Simulation summary

compound & space group & observed & theory & result \\
\hline
monoclinic CsLaMo$_{2}$O$_{8}$ & No. 15 & - & HSE06 & theoretical E$_{g}$ (direct) 4.93 eV; mass density 5.47 g cm⁻³; decomposition energy ΔE$_{d}$ (compound minus competing phases) 54 meV/atom \\
orthorhombic CdZn$_{4}$Te$_{4}$Se & No. 44 & - & HSE06 & theoretical E$_{g}$ (direct) 2.03 eV; theoretical band-gap energy (incl. SOC) 1.77 eV \\
rock-salt ZnS & - & ZnS (F-43m): band gap 3.7 eV (295 K, optical transmission) & HSE06 & theoretical E$_{g}$ (direct) 3.45 eV \\
rhombohedral CdGaSbS & No. 160 & - & HSE06 & theoretical E$_{g}$ (direct) 0.91 eV; theoretical band-gap energy (incl. SOC) 0.69 eV \\